First-principles data

Q: What does optB88-vdW give for argyrodite-type Ag₇AsS₆?
A: The formation energy per atom is -0.10 eV/atom.
Experimentally, it has a formation enthalpy of -201.9 kJ/mol (powder, 298 K, EMF with solid electrolyte).